{"formula": "tetragonal LaRh2In2B", "sg": "No. 123", "case": "cell parameters taken from LaCo2In2B", "xc": "HSE06", "calculated energy band gap [eV]": 0.00}
{"formula": "B4N2PAs", "sg": "R3m", "case": "+0.8% uniaxial strain along [11-20]", "xc": "GFN1-xTB (tight binding)", "calculated energy band gap [eV]": 0.29}
{"formula": "trigonal Se", "sg": "No. 152", "case": "(10-10) in-plane biaxial strain of -2.25%, no out-of-plane cell relaxation", "measured": "unstrained Se (P3121): band gap 1.8 eV (298 K)", "xc": "HSE06+D3", "calculated energy band gap [eV]": 1.98}
{"formula": "tetragonal ZnAl2S4", "sg": "No. 111", "measured": "ZnAl2S4 (Fd-3m): band gap 3.5 eV (single crystal, 300 K, optical absorption edge)", "xc": "r2SCAN+D3(BJ)", "calculated energy band gap [eV]": 3.49}
{"formula": "tetragonal Cs4TlCl5", "sg": "No. 79", "xc": "optB88-vdW", "calculated energy band gap [eV]": 4.19}
{"formula": "cubic IrPTe", "sg": "No. 198", "xc": "HSE06", "calculated energy band gap [eV]": 1.61}
{"formula": "Zn3S2Te", "sg": "P3m1", "case": "-1% biaxial strain in the (0001) plane", "xc": "PBEsol0", "calculated energy band gap [eV]": 1.80}
{"formula": "orthorhombic HfNb", "sg": "No. 65", "measured": "HfNb (phase not stated): band gap 0 eV (a metal, no gap)", "xc": "N12-SX", "calculated energy band gap [eV]": 0.00}
{"formula": "cubic TaIrGe", "sg": "No. 216", "case": "(110) in-plane biaxial strain of +0.8%", "measured": "unstrained TaIrGe (cubic half-Heusler (LiAlSi-type), F-43m): band gap 1.64 eV (ceramic, 300 K, UV-vis diffuse reflectance)", "xc": "HSE06", "calculated energy band gap [eV]": 1.61}
{"formula": "Ta2O5", "sg": "C2/m", "measured": "Ta2O5 (phase not stated): band gap 4.0 eV", "xc": "r²SCAN", "remark": "doubtful: a label or description may not fit the structure that was computed", "calculated energy band gap [eV]": 3.69}
{"formula": "cubic CuSnBi", "sg": "No. 216", "xc": "sX-LDA", "calculated energy band gap [eV]": 0.00}
{"formula": "monoclinic Fr2Tl2I3Br", "sg": "No. 6", "case": "-1% [001] uniaxial strain", "xc": "HSE06", "calculated energy band gap [eV]": 3.73}
{"formula": "triclinic Ag2CdGeS2TeSe", "sg": "No. 1", "xc": "DD-RSH-CAM", "calculated energy band gap [eV]": 1.27}
{"formula": "monoclinic Li3TaO4", "sg": "No. 12", "measured": "Li3TaO4 (alloy, Fm-3m): band gap 4.65 eV", "xc": "DD-PBE0", "calculated energy band gap [eV]": 4.80}
{"formula": "tetragonal Au2Cu3", "sg": "No. 139", "xc": "PBEsol", "calculated energy band gap [eV]": 0.00}
{"formula": "tetragonal V4Fe3Co3Al2", "sg": "No. 139", "xc": "r²SCAN", "remark": "doubtful", "calculated energy band gap [eV]": 0.00}